First-principles data

Fe3Sb2O4Br4 (space group Cmce) / r2SCAN+U+rVV10 / average volume per atom 21.7 Å3/atom [lab value: volume = 21.85 Å³/atom (293 K, diffraction)]
Ge1 Si3 Zr4 (space group #6) / DFT (r2SCAN) / average volume per atom 17.9 Å3/atom
Nd2NiO4 (space group Cmce) / r2SCAN+U / average volume per atom 13.1 Å3/atom [lab value: volume = 13.04 Å³/atom (diffraction)]
Al3 Eu1 Pd2 (space group #191) / DFT (r2SCAN) / stiffness matrix element C11 158 GPa / stiffness matrix element C12 67.9 GPa / stiffness matrix element C13 75.8 GPa / stiffness matrix element C33 191 GPa / stiffness matrix element C44 56.2 GPa